Crystal, Space group, Case, Method, Remark, Result, experiment
Mg₂TiO₄, "Fd-3m, No. 227", at 10 GPa, PBEsol, -, a-axis length 8.226 angstrom; ρ_calc 3.830 g/cm^3; mean nearest-neighbor separation 1.879 angstrom, "Mg2TiO4 (Fd-3m) at ambient pressure: a = 8.42 Å, density = 3.52 g/cm³ (293 K)"
ordered Ga₀.₂Al₀.₈P, "Imm2, No. 44", +1% uniaxial deformation along [010], r2SCAN, -, a-axis length 3.871 angstrom; unit-cell edge length b 19.55 angstrom; unit-cell edge length c 5.446 angstrom; ρ_calc 2.679 g/cm^3; mean nearest-neighbor separation 2.371 angstrom; shortest Ga–neighbor distance in the first coordination shell 2.370 angstrom, -
TiNb₂TaSi₄, "Pmm2, No. 25", -, PBEsol, -, a-axis length 3.351 angstrom; unit-cell edge length b 7.795 angstrom; unit-cell edge length c 4.688 angstrom; ρ_calc 7.145 g/cm^3; mean nearest-neighbor separation 2.600 angstrom; shortest Si–neighbor distance in the first coordination shell 2.575 angstrom, -
Fe₂Ni, "I4/mmm, No. 139", -, PBEsol, -, a-axis length 2.442 angstrom; unit-cell edge length c 10.94 angstrom; ρ_calc 8.673 g/cm^3; mean nearest-neighbor separation 2.442 angstrom, -
NbWTe4, -, sheet, PBE, -, a-axis length 3.604 angstrom; unit-cell edge length b 6.246 angstrom; mean nearest-neighbor separation 2.757 angstrom; thickness between the outermost atoms 3.835 angstrom; shortest Te–neighbor distance in the first coordination shell 2.736 angstrom; first-shell Te bond distance (max.) 2.829 angstrom, -
2H-CuGaO2, P63/mmc, -1% biaxial strain in the (11-20) plane, LDA, -, a-axis length 2.927 angstrom; unit-cell edge length c 11.21 angstrom; ρ_calc 6.543 g/cm^3; mean nearest-neighbor separation 1.845 angstrom; shortest Ga–neighbor distance in the first coordination shell 1.955 angstrom; first-shell Ga bond distance (max.) 1.972 angstrom, unstrained CuGaO2 (R-3m): density = 6.034 g/cm³ (X-ray)
NaBaZrBiO6, F-43m, -, PBE, -, a-axis length 8.389 angstrom; ρ_calc 6.262 g/cm^3; mean nearest-neighbor separation 2.263 angstrom; shortest Ba–neighbor distance in the first coordination shell 2.966 angstrom; first-shell Ba bond distance (max.) 2.966 angstrom, -
SmCo₂Si, "Pnma, No. 62", -, PBE, -, a-axis length 7.126 angstrom; unit-cell edge length b 6.305 angstrom; unit-cell edge length c 5.541 angstrom, -
BaPbV₂Se₆, "P-6m2, No. 187", at 2 GPa, PBE, -, a-axis length 6.862 angstrom; unit-cell edge length c 5.808 angstrom; ρ_calc 6.451 g/cm^3; mean nearest-neighbor separation 2.682 angstrom; shortest V–neighbor distance in the first coordination shell 2.489 angstrom; first-shell V bond distance (max.) 2.503 angstrom, -
Zn₃S₂Te, "P3m1, No. 156", +2% equibiaxial strain in (0001), LDA, -, a-axis length 3.997 angstrom; unit-cell edge length c 9.503 angstrom; ρ_calc 4.899 g/cm^3; mean nearest-neighbor separation 2.352 angstrom; shortest Te–neighbor distance in the first coordination shell 2.530 angstrom; first-shell Te bond distance (max.) 2.594 angstrom, -
NaTi₂O₃, "P-3m1, No. 164", -, PBE, -, a-axis length 3.057 angstrom; unit-cell edge length c 7.809 angstrom; ρ_calc 4.380 g/cm^3; mean nearest-neighbor separation 2.150 angstrom; shortest Ti–neighbor distance in the first coordination shell 2.100 angstrom; first-shell Ti bond distance (max.) 2.108 angstrom, -
Zr₂Cr₆Fe₁₁, "R-3m, No. 166", -, PBE, -, a-axis length 8.145 angstrom; unit-cell edge length c 12.47 angstrom, -
ordered PtPdGe₀.₅Si₁.₅, "Pm, No. 6", at 5 GPa, r2SCAN, -, a-axis length 5.577 angstrom; unit-cell edge length b 3.545 angstrom; unit-cell edge length c 6.025 angstrom; ρ_calc 10.59 g/cm^3; mean nearest-neighbor separation 2.427 angstrom; shortest Pt–neighbor distance in the first coordination shell 2.411 angstrom, -
Ta2CS, Amm2, +0.8% biaxial strain in the (001) plane, PBEsol, -, a-axis length 6.178 angstrom; unit-cell edge length b 9.519 angstrom; unit-cell edge length c 5.840 angstrom; ρ_calc 11.78 g/cm^3; mean nearest-neighbor separation 2.175 angstrom; shortest C–neighbor distance in the first coordination shell 2.009 angstrom, -
beta′-AgZn, "Pm-3m, No. 221", -, PBEsol, -, a-axis length 3.119 angstrom; ρ_calc 9.485 g/cm^3; mean nearest-neighbor separation 2.701 angstrom, a = 3.156 Å (CsCl type)
Zr5MnSb9, P4/n, -, PBE, -, a-axis length 9.032 angstrom; unit-cell edge length c 8.710 angstrom, -
TbNi₈Si₃, "C2/c, No. 15", -, PBE, -, a-axis length 6.302 angstrom; unit-cell edge length b 13.64 angstrom; unit-cell edge length c 7.476 angstrom; β (conventional cell) 113.6 degrees, "a = 6.32, b = 13.699, c = 7.492 Å (Guinier powder X-ray diffraction, on the paper's own axes)"
HfO2, Pca21, +1% biaxial strain in the (001) plane, PBEsol, -, a-axis length 5.257 angstrom; unit-cell edge length b 5.048 angstrom; unit-cell edge length c 4.990 angstrom; ρ_calc 10.56 g/cm^3; mean nearest-neighbor separation 2.061 angstrom; shortest O–neighbor distance in the first coordination shell 2.035 angstrom, unstrained HfO2 (phase not stated): density = 10.108 g/cm³ (X-ray diffraction)
Ba2ZrTiO6, Amm2, +2% biaxial strain in the (100) plane, PBE, -, a-axis length 8.040 angstrom; unit-cell edge length b 6.035 angstrom; unit-cell edge length c 6.084 angstrom; ρ_calc 5.734 g/cm^3; mean nearest-neighbor separation 2.129 angstrom; first-shell Ba bond distance (max.) 3.269 angstrom, -
ordered InGa₀.₅Al₀.₅Se₃, "R3, No. 146", +1% uniaxial deformation along [0001], PBE, -, a-axis length 6.734 angstrom; unit-cell edge length c 18.54 angstrom; ρ_calc 5.477 g/cm^3; mean nearest-neighbor separation 2.614 angstrom; shortest In–neighbor distance in the first coordination shell 2.705 angstrom; first-shell In bond distance (max.) 2.934 angstrom, -
KTi2TaO6, P4mm, -, PBE, not the ground state, a-axis length 3.822 angstrom; unit-cell edge length c 9.800 angstrom; ρ_calc 4.775 g/cm^3; mean nearest-neighbor separation 1.991 angstrom; shortest K–neighbor distance in the first coordination shell 2.828 angstrom; first-shell K bond distance (max.) 2.885 angstrom, -
CeMg2Si2-type BaPd₂As₂, -, -, r2SCAN, -, a-axis length 4.375 angstrom; unit-cell edge length c 5.814 angstrom; ρ_calc 7.460 g/cm^3; mean nearest-neighbor separation 2.741 angstrom, "a = 4.346, c = 5.758 Å (CeMg2Si2 type)"
1T-PtSe₂, -, at 1.5 GPa, PBE+D3(BJ), -, a-axis length 3.762 angstrom; unit-cell edge length c 4.726 angstrom; ρ_calc 10.12 g/cm^3; mean nearest-neighbor separation 2.520 angstrom; shortest Pt–neighbor distance in the first coordination shell 2.520 angstrom; first-shell Pt bond distance (max.) 2.520 angstrom, "PtSe2 (CdI2 type (C6), P-3m1) at ambient pressure: a = 3.72, c = 5.06 Å; PtSe2 (P-3m1) at ambient pressure: density = 9.53 g/cm³"
RbVReO₆, "Ima2, No. 46", -, PBE+U, -, a-axis length 7.042 angstrom; unit-cell edge length b 9.694 angstrom; unit-cell edge length c 8.265 angstrom, -